DFT results

At the BEEF-vdW level, NiB (Cmcm) shows a cell volume per atom of 8.1 Å³ per atom. In the lab, it shows a volume of 8.02 Å³/atom (diffraction).